DFT results

| compound | space group | case | method | remark | result | experimental value |
|---|---|---|---|---|---|---|
| LaWN3 | P21/m | - | WC | doubtful: it includes the strain energy of another functional's geometry | ΔEf -1.29 eV per atom | - |
| ordered Mg0.75Cd0.25B2 | P6/mmm | - | PBEsol | - | isotropic aggregate VS 5.166 km s⁻¹; Debye characteristic temperature from elastic data 795.7 K | - |
| 1T-palladium diselenide | P-3m1 | under an applied pressure of 15 GPa | LDA | - | atomic volume 16.5 Å^3/atom | PdSe2 (Pbca) at ambient pressure: volume 21.20 Å³/atom (diffraction) |
| ScInGeAl | P-1 | - | r2SCAN | - | average DOS within approximately ±0.4 eV of the Fermi level 0.374 states/eV per atom; maximum phonon frequency at Γ (simulation cell) 274.8 cm-1 | - |
| ZnMo4GeC2 | P-6m2 | - | HSE06 | - | average DOS within approximately ±0.2 eV of the Fermi level 0.375 states/eV per atom | - |
| Sb2SSeTe | P2_1/m | - | r²SCAN+rVV10 | doubtful: it includes the strain energy of another functional's geometry | ΔEf -0.23 eV per atom | - |
| Ba2ZrTiO6 | Fm-3m | +0.75% uniaxial strain along [111] | PBEsol | - | atomic volume 13.5 Å^3/atom | - |
| Pb2CaSrTeS3 | Pm | constrained to the SrCaSn2TeS3 lattice | MS-B86bl | - | calculated minimum direct band gap 1.863 eV | - |
| CdAg2GeSeTe3 | Cm | +2% uniaxial strain parallel to [100] | SG4 | without LO-TO splitting | highest Γ-point phonon frequency 237 cm-1 | - |
| stannite SnCu2BeSe4 | - | - | WC | - | calculated bandgap energy 0.00 eV | - |
| Sr2H4SeS3 | Cm | - | PET-MAD-S 1.6+D3(BJ) (machine-learned potential) | - | ΔEf -1.07 eV per atom | - |
| Cu3Rh2Mo3 | Amm2 | - | r²SCAN-L | - | average DOS within approximately ±0.2 eV of the Fermi level 1.063 states/eV per atom | - |
| alpha-dimagnesium tricarbide | - | - | r2SCAN | - | calculated minimum direct band gap 2.985 eV | - |
| Rb2Cs4OTe2 | C2/m | - | r2SCAN | - | ρ_calc 4.365 g/cm3; average nearest-neighbor distance ⟨dNN⟩ 3.043 Å; lattice parameter a 14.09 Å; b lattice parameter 8.114 Å; c 6.486 Å; interaxial angle β in the conventional cell 92.18 degrees | - |
| PtTiZrS6 | P3m1 | - | HSE06+D3(BJ) | - | stiffness matrix element C13 18.05 GPa; stiffness matrix element C33 54.68 GPa; stiffness matrix element C44 23.68 GPa; isotropic Poisson ratio (VRH) 0.206 | - |
| Al3Cu2Sr | P6/mmm | - | PBEsol | - | average DOS within approximately ±0.2 eV of the Fermi level 0.314 states/eV per atom; Hill shear modulus 58.53 GPa; Hill Young's modulus EH 142.2 GPa; stiffness matrix element C11 146.0 GPa; stiffness matrix element C12 44.07 GPa; stiffness matrix element C13 48.82 GPa | - |
| In2Ga2As3P | R3m | - | PET-OMat-S (machine-learned potential) | - | maximum phonon frequency at Γ (simulation cell) 348.7 cm-1; ΔH_mix relative to InGaP2 (R-3m) and InGaAs2 (R-3m) 3.490 meV/atom | - |
| ScTa2Al4 | I4/mmm | - | r2SCAN | - | ρ_calc 6.923 g/cm3; average nearest-neighbor distance ⟨dNN⟩ 2.707 Å; lattice parameter a 6.748 Å; c 5.423 Å; average distance from the Sc site to its 4 nearest neighbors 2.892 Å | - |
| Mo2SSe2Te | R3m | under biaxial strain of +1.2% in the (0001) plane | LDA | - | calculated minimum direct band gap 0.617 eV | - |
| ordered Mg0.5Zn0.5Te | P-31m | - | OFR2 | - | ΔEf -0.52 eV per atom | - |
| Ti2Mg2SrO7 | Imm2 | uniaxial ε_[100] = -3%, ε⊥ = 0 | r2SCAN | without LO-TO splitting | highest Γ-point phonon frequency 796 cm-1 | - |
| CdNa2GeTe2Se2 | C2 | - | PBEsol | without LO-TO splitting | highest Γ-point phonon frequency 276 cm-1 | - |
| AlIrNb6 | Pm-3 | constrained to the W6IrAl lattice | MS-B86bl | - | average DOS within approximately ±0.2 eV of the Fermi level 0.833 states/eV per atom | - |
| Cu2TeI6 | R-3 | - | rVV10 | - | Hill shear modulus 8.39 GPa; Hill Young's modulus EH 22.00 GPa; stiffness matrix element C11 41.60 GPa; stiffness matrix element C12 17.37 GPa; stiffness matrix element C13 10.60 GPa | - |
| ordered Sr2Zn0.5Cd0.5 | Cmmm | - | vdW-DF3-opt1 | - | calculated bandgap energy 0.00 eV | - |
| AgCaSb | P6_3mc | - | SevenNet-0+D3(BJ) (machine-learned potential) | - | ΔEf -0.74 eV per atom | - |
| HfScN2 | P6_3/mmc | - | r2SCAN | - | atomic volume 11.6 Å^3/atom | - |
| Nb2Sn2O7 | C2/m | - | PBEsol | - | atomic volume 13.9 Å^3/atom | - |
| hexagonal lanthanum sesquioxide | P-3m1 | shear strain of +3.6% between the [0001] and [11-20] directions | GW (G₀W₀@r²SCAN) | - | calculated minimum direct band gap 5.823 eV | La2O3 (C-form, Ia-3): optical gap 5.6 eV (film, onset of strong absorption, UV absorption edge) |
| ilmenite-type MnNiO3 | R-3 | -2% biaxial strain in the (0001) plane | PET-OMat-S (machine-learned potential) | - | lowest optical phonon frequency at Γ (imaginary shown as negative) 187.3 cm-1 | - |
| Be6S5O | P31m | - | HSE06 | - | calculated minimum direct band gap 4.763 eV | - |
| ScYF6 | Fm-3m | - | HSE06 | doubtful | hole effective mass (harmonic mean over directions) 3.922 m₀ | - |